Computed values

Compound & Symmetry & System & Theory & Remark & Result & experiment \\
\hline
GaTi & #166 & - & r2SCAN & - & volume 15.6 Å³/atom & - \\
TiWRh2 & P4/mmm & (110) surface, 9.8 Å film & r2SCAN & doubtful: it includes the strain energy of another functional's geometry & γ_surf 2.66 J m⁻² & - \\
LaB6 & #221 & (111) surface, 7.2 Å thick layer & r²SCAN+rVV10 & doubtful & electronic DOS in a window of about ±0.2 eV centered on the Fermi energy 0.087 states/eV per atom & - \\
rhombohedral WS2 & - & Se atom occupying a S lattice site (SeS) (site 1 of 2), 1 in every 24 substituted & LDA & doubtful: it includes the strain energy of another functional's geometry & substitution energy E_sub 0.96 eV & - \\
InVC2 & #186 & (10-10) surface, 5.9 Å thick layer & PBEsol & - & average distance from each atom to its closest neighbor 1.968 Å; film thickness t from the outermost nuclear positions 4.685 Å; minimum nearest-neighbour distance 1.877 Å & - \\
Cu2AlGaS4 & #82 & neutral Cu-on-Al antisite (CuAl), supercell size: 32 atoms, reference: pure elements & MACE-MPA-0 (machine-learned potential) & - & E_form 2.19 eV & - \\
LaAu & #63 & (010) surface, 22.7 Å thick layer & PBE & doubtful: it includes the strain energy of another functional's geometry & γ_surf 0.89 J m⁻² & - \\
Cd5HgS6 & Pm & neutral S vacancy (site 4 of 6), 24-atom cell & PBEsol & - & calculated largest eigenvalue gap in the neighborhood of the Fermi level 1.307 eV; calculated gap between the highest occupied and lowest unoccupied levels 1.307 eV & - \\
HfZrO4 & #88 & (110) surface, 7.1 Å thick layer & PBE & doubtful: it includes the strain energy of another functional's geometry & γ_surf 0.99 J m⁻² & - \\
Sn3GeTe4 & #160 & neutral O interstitial defect (O_i), 32 atoms per supercell & PBEsol & - & calculated gap between the highest occupied and lowest unoccupied levels 0.000 eV & - \\
TiNbO4 & P-421m & - & HSE06 & - & largest atomic spin magnetic moment 0.563 μ_B & - \\
Y2Sc3N5 & #71 & (010) surface, 4.7 Å thick layer & PBE & - & calculated band gap E_g 0.57 eV & - \\
MgCuAl2 & Cmcm & (001) surface, 14.2 Å film & PW91 & - & electron work function 4.33 eV & - \\
ScAlN2 & #12 & - & optB88-vdW & doubtful: it includes the strain energy of another functional's geometry & ΔH_f -1.76 eV atom⁻¹ & - \\
NbTiS4 & #187 & neutral vacancy on the Nb sublattice (VNb), 24 atoms per supercell & r²SCAN+D3(BJ) & - & electronic DOS in a window of about ±0.4 eV centered on the Fermi energy 0.433 states/eV per atom & - \\
Al5GaP2As3Sb & #8 & Zn atom occupying an Al lattice site (ZnAl) (next to 1 As, 1 P and 2 Sb), Zn doping level: 20% & r2SCAN & doubtful & calculated largest eigenvalue gap in the neighborhood of the Fermi level 0.571 eV & - \\
ScNbC2 & R-3m & (10-10) surface, 5.5 Å film & SevenNet-l3i5 (machine-learned potential) & - & γ_surf 3.18 J m⁻² & - \\
BaSi6N8 & #44 & - & PBEsol & - & lattice parameter along the a axis 7.936 Å; b lattice parameter 9.364 Å; unit-cell parameter c 4.838 Å & a = 7.932, b = 9.344, c = 4.836 Å (powder X-ray diffraction, on the paper's own axes) \\
SrAg2Si2 & #139 & - & vdW-DF-C09 & doubtful: it includes the strain energy of another functional's geometry & ΔH_f -0.38 eV atom⁻¹ & - \\
MgZnSc4N4F4 & #216 & - & SevenNet-0 (machine-learned potential) & - & arithmetic mean of the Voigt and Reuss shear moduli 28.06 GPa; Young's modulus (Voigt–Reuss–Hill average) 77.30 GPa; second-order elastic constant C11 135.2 GPa; second-order elastic constant C12 90.01 GPa; second-order elastic constant C44 32.44 GPa; maximum phonon frequency at Γ (simulation cell) 723.4 cm⁻¹ & - \\
Rb4WSeO6 & #143 & - & LDA & - & ΔH_f -1.85 eV atom⁻¹ & - \\
InBiSb6Te12 & Pm & - & PBE+D3(BJ) & - & ΔH_mix relative to BiSb3Te6 (R3m) and InSb3Te6 (R3m) 2.248 meV atom⁻¹ & - \\
Sb6SSe4Te4 & - & Si atom occupying a Sb lattice site (SiSb) (site 3 of 4) in a sheet, Si doping level: 5.56% & HSE06 & doubtful & EA 4.72 eV & - \\
Si3C2Ge & #119 & (100) surface, 6.6 Å thick layer & PBE+D3(BJ) & - & electronic DOS in a window of about ±0.2 eV centered on the Fermi energy 0.195 states/eV per atom & - \\